DFT results

- Ba3ScHf2O9 in P-3m1, neutral Hf vacancy, 30-atom host supercell, chemical potentials taken from the elemental phases: GGA-PBEsol formation energy E_f 17.64 eV
- tetragonal Fe2B in I4/mcm: PET-OMat-S (machine-learned potential) volume per atom 9.0 Å3/atom; vs experimental value: volume = 9.24 Å³/atom (diffraction)
- Ca2Rh3P in R-3m, neutral Ca vacancy, 24-atom host supercell, chemical potentials taken from the elemental phases: r²SCAN formation energy E_f 1.97 eV
- CsLi2BaBr5 in P4/mmm: DD-r²SCANH calculated maximum bandgap in the neighbourhood of the Fermi energy 6.951 eV, calculated energy gap between occupied and unoccupied states 6.951 eV
- Mn2Co3PtNi2 in Cmmm: r²SCAN+rVV10 (remark: doubtful: it includes the strain energy of another functional's geometry) formation energy from the elements -0.17 eV atom⁻¹
- CdHg2S3 in I-4m2, neutral S vacancy (next to 4 Hg), 30-atom host supercell, chemical potentials taken from the elemental phases: SevenNet-0 (machine-learned potential) formation energy E_f 1.05 eV
- PbFe2HfO6 in Amm2, H substituting for O (next to 1 Fe and 1 Hf), 5.56% H doping: HSE (remark: not the ground state) calculated maximum bandgap in the neighbourhood of the Fermi energy 1.970 eV, calculated energy gap between occupied and unoccupied states 1.970 eV, total spin moment ms of the cell 29 Bohr magnetons, largest on-site spin moment 3.967 Bohr magnetons
- Ag2H2F5 (100) surface in Immm, 3.5-Å-thick slab: DFT-LDA work function φ 8.23 eV
- PdNb2Se5S in Cm: rVV10 volume per atom 22.5 Å3/atom
- FeZrBr6 in C2/m, S substituting for Br (site 2 of 2), 1 in 24: rVV10 total spin moment ms of the cell 1 Bohr magnetons
- ordered Hf0.5Zr0.5SeTe in P3m1, In substituting for Zr (site 1 of 2), 1/6 substitution: r²SCAN+D3(BJ)-ATM+SOC density of states within about 0.4 eV of the Fermi energy 0.202 states/eV per atom
- ordered Sn0.5Si0.4Ge0.1 in Cm: SevenNet-0 (machine-learned potential) formation energy from the elements 0.12 eV atom⁻¹
- Ba2Ta2O7 (110) surface in C2/m, 12.4-Å-thick slab: r²SCAN E_vac − E_CBM 1.82 eV
- FrSnTe3 in P-1: optPBE-vdW calculated maximum bandgap in the neighbourhood of the Fermi energy 0.841 eV, calculated energy gap between occupied and unoccupied states 0.841 eV
- orthorhombic CaVO3 in Pnma: PBEsol+DMFT maximum dynamically screened moment of a d shell in the paramagnetic state 0.429 Bohr magnetons, highest instantaneous on-site magnetic moment of the d electrons 1.573 Bohr magnetons, quasiparticle mass renormalisation 1.692
- YSc3Ni4 in R-3m, (10-10) surface, 5.1 Å film: r²SCAN work function φ 3.31 eV